According to PBE+U, ordered Mg0.25Cd0.375Hg0.375O (#6) has a calculated VBM–CBM gap of 0.2 eV. At the HSE06@PBE level, 4H-SiC (at 7.5 GPa) shows a calculated VBM–CBM gap of 3.2 eV. In the lab, SiC (4H polytype, P63mc) at ambient pressure shows a band gap of 3.26 eV.